1. PtNi2IrGe2Si2 in No. 6: PET-OMat-S (machine-learned potential) bulk elastic modulus 160 GPa
2. orthorhombic nickel monogermanide, +1% biaxial strain in the (010) plane: DFT-PBE cell volume per atom 14 A^3/atom; vs measured: unstrained NiGe (Pnma): volume = 13.40 Å³/atom (diffraction)
3. HfSiO4 in P312: DFT-PBE cell volume per atom 23 A^3/atom; vs measured: HfSiO4 (I41/amd): volume = 10.73 Å³/atom (diffraction)
4. InGaPAs in No. 31, -1% biaxial strain in the (001) plane: DFT-PBE longest As bond length in the first coordination shell 2.663 Å, relative change in the (001) interplanar spacing 0.942 %
5. YCr4Mn3O12 in No. 204: PBE+U largest atomic spin magnetic moment 3.980 μB
6. aluminium oxide in No. 148, -1% uniaxial strain along [0001]: DFT-r2SCAN relative permittivity εr (electronic contribution, averaged over directions) 2.978, n∞ (orientational average) 1.726, signed birefringence (nε − nω) -0.044; vs measured: unstrained Al2O3 (amorphous): electronic permittivity = 3.2; unstrained Al2O3 (phase not stated): refractive index = 1.8 (rounded), size of the birefringence = 0.008
7. Mg3Sb2 in P-3m1: PBE+D3(BJ) enthalpy of formation -0.4 eV/atom; vs measured: formation enthalpy = -68.1 kcal/mol
8. anatase-type tin(IV) oxide, -4.5% biaxial strain in the (100) plane: DFT-PBEsol c-axis lattice parameter 9.803 Å, calculated density 6.449 g cm⁻³, average nearest-neighbor distance ⟨dNN⟩ 1.990 Å, minimum first-shell coordination distance d_min of Sn 1.975 Å, longest Sn bond length in the first coordination shell 2.092 Å, relative change in the (100) interplanar spacing 2.876 %; vs measured: unstrained SnO2 (cassiterite, P42/mnm): density = 6.99 g/cm³ (pure material)
9. Li2TaNbO6 in R3: PET-OMat-S (machine-learned potential) cell volume per atom 11 A^3/atom
10. tungsten(IV) sulfide in No. 194, +3.6% biaxial strain in the (0001) plane: DFT (LDA) cell volume per atom 18 A^3/atom; vs measured: unstrained WS2 (P63/mmc): volume = 17.68 Å³/atom (diffraction)
11. Cd2Mn3O8 in C2/m, +3% biaxial strain in the (010) plane: DFT (LDA) unit-cell parameter a 10.94 Å, lattice constant b 5.604 Å, c-axis lattice parameter 5.007 Å, calculated density 5.936 g cm⁻³, average nearest-neighbor distance ⟨dNN⟩ 1.925 Å, minimum first-shell coordination distance d_min of O 1.828 Å; vs measured: Cd2Mn3O8 (C2/m): a = 10.8, b = 5.8, c = 4.93 Å (powder X-ray diffraction, on the paper's own axes)
12. Nd2AlGaO6 in No. 148, +1.5% biaxial strain in the (0001) plane: PW91 net spin moment 0.6 μB/atom